DFT results

* ordered GaP0.8As0.2 (#119): PBE (remark: without LO-TO splitting) highest Γ-point phonon frequency 367 cm^-1
* YTaO4 (P-4m2): PBEsol (remark: without LO-TO splitting) highest Γ-point phonon frequency 664 cm^-1; vs measured: YTaO4 (C2/c): highest zone-centre phonon 825 cm⁻¹ (powder, Raman at room temperature)
* ScTaO4 (scandium orthotantalate) (#65): PBE (remark: without LO-TO splitting) highest Γ-point phonon frequency 791 cm^-1
* ordered Ga0.75Al0.25N (#156): PBEsol (remark: without LO-TO splitting) highest Γ-point phonon frequency 757 cm^-1
* Ge2Si (#119), +1% biaxial strain parallel to (110): GFN1-xTB (tight binding) (remark: without LO-TO splitting) highest Γ-point phonon frequency 319 cm^-1
* NiAs-type manganese monoselenide, +2% biaxial strain parallel to (0001): PET-OMat-S (machine-learned potential) (remark: without LO-TO splitting) highest Γ-point phonon frequency 193 cm^-1
* WP (P-6m2), -3% biaxial strain in the (0001) plane: PBEsol (remark: without LO-TO splitting) highest Γ-point phonon frequency 429 cm^-1
* Li2Cr3SeO8 (#166): PET-OMat-S (machine-learned potential) (remark: without LO-TO splitting) highest Γ-point phonon frequency 588 cm^-1
* hexagonal hafnium diboride, +0.8% biaxial strain parallel to (0001): MACE-MPA-0 (machine-learned potential) (remark: without LO-TO splitting) highest Γ-point phonon frequency 702 cm^-1
* SiGe5 (#119), at 1.5 GPa: PET-OMAD-S (machine-learned potential) (remark: without LO-TO splitting) highest Γ-point phonon frequency 391 cm^-1
* Ti4CN3 (#221), at 5 GPa: PET-MAD-S 1.6 (machine-learned potential) (remark: without LO-TO splitting) highest Γ-point phonon frequency 586 cm^-1
* KLaO2 (#166), +1.2% biaxial strain parallel to (10-10): LDA (remark: without LO-TO splitting) highest Γ-point phonon frequency 417 cm^-1
* Rb2CdHfTe4 (P-6m2): PET-OMat-S (machine-learned potential) (remark: without LO-TO splitting) highest Γ-point phonon frequency 193 cm^-1
* Rh5CoAl6 (#65): PET-OMat-S (machine-learned potential) (remark: without LO-TO splitting) highest Γ-point phonon frequency 393 cm^-1
* ordered Ge0.125Si0.875 (#215), +2% [111] uniaxial strain: MACE-MPA-0 (machine-learned potential) (remark: without LO-TO splitting) highest Γ-point phonon frequency 406 cm^-1
* ordered Mg0.5Cd0.25Zn0.25O (#156), (11-20) in-plane biaxial strain of +3.6%, no out-of-plane cell relaxation: PBE (remark: without LO-TO splitting) highest Γ-point phonon frequency 547 cm^-1
* InGaAsBi (#160): LDA (remark: without LO-TO splitting) highest Γ-point phonon frequency 240 cm^-1
* VS2 (vanadium(IV) sulfide), sheet, uniaxial strain of +3% in the sheet plane, transverse to the shortest primitive vector, no Poisson relaxation: revPBE (remark: without LO-TO splitting) highest Γ-point phonon frequency 403 cm^-1
* ordered Sc0.75Al0.25N (#47), +1.5% biaxial strain parallel to (100): r²SCAN (remark: without LO-TO splitting) highest Γ-point phonon frequency 688 cm^-1
* KCuH3 (#140): WC (remark: doubtful: the cells may differ in a second way, such as a distortion that only some of them made, so their differences needn't come from the stated change; without LO-TO splitting) highest Γ-point phonon frequency 1520 cm^-1
* KBiF4 (#65): SevenNet-l3i5 (machine-learned potential) (remark: without LO-TO splitting) highest Γ-point phonon frequency 446 cm^-1
* AgCuIn (#156): MACE-MPA-0 (machine-learned potential) (remark: without LO-TO splitting) highest Γ-point phonon frequency 157 cm^-1
* ordered Hg0.5Zn0.5Se (#156), under +4.5% shear between [11-20] and [1-100]: PBEsol (remark: without LO-TO splitting) highest Γ-point phonon frequency 208 cm^-1
* Ga2SeTe2, sheet: PET-MAD-S 1.6 (machine-learned potential) (remark: without LO-TO splitting) highest Γ-point phonon frequency 228 cm^-1
* Cs2InYBr6 (#225), using the Cs2NaYBr6 cell parameters: PBE (remark: without LO-TO splitting) highest Γ-point phonon frequency 216 cm^-1
* β-trisilicon tetranitride, +1.6% biaxial strain parallel to (0001): PBEsol (remark: without LO-TO splitting) highest Γ-point phonon frequency 1012 cm^-1; vs measured: unstrained Si3N4 (P63/m): highest zone-centre phonon 1047 cm⁻¹ (Raman)
* NiSi (nickel monosilicide) (#59): PBEsol (remark: without LO-TO splitting) highest Γ-point phonon frequency 416 cm^-1; vs measured: NiSi (Pnma): highest zone-centre phonon 398 cm⁻¹ (film, Raman scattering at room temperature)
* Li2SeO3 (Cc): MACE-MPA-0 (machine-learned potential) (remark: without LO-TO splitting) highest Γ-point phonon frequency 755 cm^-1
* HfW2Ta3N6 (Pmm2): MACE-MPA-0 (machine-learned potential) (remark: without LO-TO splitting) highest Γ-point phonon frequency 527 cm^-1
* WMoN2 (P3m1): SevenNet-0 (machine-learned potential) (remark: without LO-TO splitting) highest Γ-point phonon frequency 696 cm^-1
* hexagonal close-packed titanium, -1.6% biaxial strain parallel to (0001): PBE (remark: without LO-TO splitting) highest Γ-point phonon frequency 184 cm^-1
* Al2PAs (R3m): r²SCAN (remark: without LO-TO splitting) highest Γ-point phonon frequency 421 cm^-1